C8H20ClCrNO3 (C2): theory against experiment

Volume. Calculations give 8.32 Å³/atom with r2SCAN+rVV10. Experiment gives 9.23 Å³/atom (296 K, diffraction).